Simulation summary

Calculations on MnRu5Co6 [Cmmm, No. 65] (same cell size and shape as MnFe5Co6) with hybrid DFT (HSE06) yield a calculated band gap of 0.00 eV.

With DFT (r2SCAN), we obtain for CoNiSi2 [P21, No. 4] (+1.8% shear deformation between [010] and [001]) a calculated band gap of 0.00 eV.

With SG4, we obtain for Sr2TeSe2 [I4/mmm, No. 139] a calculated band gap of 0.69 eV.

With PBEsol0, we obtain for BeP2 [P21/c] (at 2.5 GPa) a calculated band gap of 2.36 eV.

With r²SCANh, we obtain for silver tetrachloroaurate (AgAuCl4) [C2/m, No. 12] (uniaxial strain ∥ [001]: +4.5%, transverse dimensions constant) a calculated band gap of 1.62 eV.

Calculations on Li2MgSnSe4 [I-4, No. 82] with hybrid DFT (HSE06) yield a calculated band gap of 2.85 eV. In the lab, Li2MgSnSe4 (orthorhombic) shows a band gap of 2.62 eV.

With HLE16, we obtain for C4H11NO2Te [Pmn21, No. 31] (under 1.5 GPa) a calculated band gap of 2.91 eV.

Calculations on W3Si2 [P4/mbm, No. 127] (-1% equibiaxial strain in (001)) with hybrid DFT (HSE06) yield a calculated band gap of 0.00 eV.

With HSE06+D3, we obtain for Sr2SeI2 [R-3m, No. 166] (same cell size and shape as Sr2TeI2) a calculated band gap of 4.00 eV.

Calculations on SrPtGa2Si [I4mm, No. 107] with hybrid DFT (HSE06) yield a calculated band gap of 0.00 eV.

With optB88-vdW, we obtain for TiVRh [P2/c] (at 5 GPa) a calculated band gap of 0.00 eV.

Calculations on AgCuIn2Se4 [I-42m, No. 121] with hybrid DFT (HSE06) yield a calculated band gap of 0.62 eV. Experiment gives AgCuIn2Se4 (alloy, I-42d) a band gap of 1.09 eV (film, 300 K, optical transmission).

With HSE06@PBE, we obtain for Si5Ge3Sn2 [Cm, No. 8] (uniaxial [001] strain of -0.75%) a calculated band gap of 0.61 eV.

Calculations on fluorite-type PtSn2 with DFT (PBEsol) yield a calculated band gap of 0.00 eV.

Calculations on Sc3InAl2N6 [Amm2, No. 38] (uniaxial [010] strain of -1.2%) with SOGGA yield a calculated band gap of 0.58 eV.

With DFT (PBEsol), we obtain for BeHgZn2S4 [R3m, No. 160] a calculated band gap of 0.98 eV.